First-principles data

Pd8AuIn2 (C2/m) was studied in PET-MAD-S 1.6 (machine-learned potential) (remark: without LO-TO splitting), where its ω_max(Γ) equals 194 cm⁻¹. Within r2SCAN+SOC, a Co_Pt center in rhombohedral Pt3Y8PSe4 (R-3m) (1 in 6) is found to have a N(E) within ~0.4 eV of EF of 0.582 states/eV per atom. Experimentally, undoped ZnGeP2 (I-42d) has a band gap of 2.0 eV (single crystal, absorption edge and electroreflectance). A Cr_Zn center in chalcopyrite-type zinc germanium phosphide (1 in 8) was studied in HSE06, where its calculated largest spacing between adjacent energy levels near the Fermi level equals 0.660 eV, its calculated energy gap between occupied and unoccupied states equals 0.000 eV, its total spin moment ms of the cell equals 4 Bohr magnetons and its maximum spin magnetic moment on a single atom equals 3.601 Bohr magnetons. Rb substituting for K (site 2 of 2) in K2PbHgCl6 (R3) (1 in 6) was studied in TASK, where its calculated largest spacing between adjacent energy levels near the Fermi level equals 2.676 eV and its calculated energy gap between occupied and unoccupied states equals 2.676 eV. Within r2SCAN+rVV10, a freestanding sheet of monoclinic ScGe2Sb3Te8 (Cm) (1 layer) is found to have a ⟨dNN⟩ of 2.917 Å, a height difference Δz between the highest and lowest atoms of 10.84 Å, an a-axis length of 4.180 Å and a b lattice parameter of 7.267 Å. Within HSE06, the (010) surface of Y5TiN6 (C2/m) (5.0 Å film) is found to have a N(E) within ~0.2 eV of EF of 0.208 states/eV per atom. The (001) surface of Au6Ag5Ge (Immm) (6.1 Å film) was studied in HSE06, where its vacuum work function equals 4.56 eV. Within r2SCAN, rhombohedral CoNaCs2F6 (R-3m) is found to have a maximum spin magnetic moment on a single atom of 3.209 Bohr magnetons. tetragonal ordered PbSe0.5Te0.5(100) (I41/amd) (9.4 Å film) was studied in PET-OMat-S (machine-learned potential), where its γ_surf equals 0.18 J/m^2. Within r2SCAN+rVV10, a neutral tungsten-on-bromine antisite (site 1 of 2) in WCl$_2$Br$_2$ (Immm, No. 71) (periodic cell with 30 atoms) is found to have a total spin moment ms of the cell of 1.001 Bohr magnetons and a maximum spin magnetic moment on a single atom of 0.871 Bohr magnetons. Experimentally, CuInS2 (I-42d) has a formation enthalpy of -222 kJ/mol, or -0.574 eV per atom (give or take 0.034, from 902 to 1,110 K, by Knudsen-cell mass spectrometry). CuAu-ordered CuInS2 (P-4m2) was studied in vdW-DF3-opt1, where its heat of formation equals -0.58 eV atom⁻¹. trigonal Al3Cu2Rh(11-20) (P-3m1) (4.2 Å film) was studied in r2SCAN (remark: doubtful), where its N(E) within ~0.2 eV of EF equals 0.365 states/eV per atom. Within PBEsol, a Hg_Ag center (14-fold site) in trigonal Ag3Au2Mg4 (P-3m1) (1 in 12) is found to have an energy of substitution of -0.11 eV. A Ru_W^{0} center in orthorhombic ordered Ta1.5Nb0.5WRu (Pmm2) (32-atom cell, from the pure elements) was studied in PET-MAD-S 1.6 (machine-learned potential), where its ΔEf equals -0.51 eV. A sheet of Pb2SBr2 (Cmcm) (1 layer) was studied in r2SCAN+rVV10, where its ⟨dNN⟩ equals 2.879 Å, its height difference Δz between the highest and lowest atoms equals 4.914 Å, its a-axis length equals 4.127 Å and its b lattice parameter equals 11.38 Å. Within HSE06, monoclinic PuNaKCl6 (Cm) is found to have a maximum spin magnetic moment on a single atom of 4.245 Bohr magnetons.